First-principles data

Calculations on Ni3AlAg2Cu9 [Cm] with r2SCAN yield a mean interatomic distance between silver and its 12 nearest neighbouring atoms of 2.647 Å and a mean interatomic distance between aluminum and its 12 nearest neighbouring atoms of 2.645 Å. With HSE06, we obtain for the Al3AgY4(110) surface [P4/mmm] (film thickness 12.6 Å) (remark: doubtful: it includes the strain energy of another functional's geometry) a γ_surf of 1.15 J m⁻². Calculations on a Vac_Mn^0 center in MnBaCO3F2 [P63/m] (supercell of 48 atoms) with r2SCAN yield an average nearest-neighbor outward relaxation at the defect site of 0.147 Å and a largest host-atom relaxation distance of 0.273 Å. Calculations on nickel with PBEsol yield a volume of 10.4 Å³ per atom. Experiment gives Ni (Fm-3m) a volume of 10.94 Å³/atom (293 K, diffraction).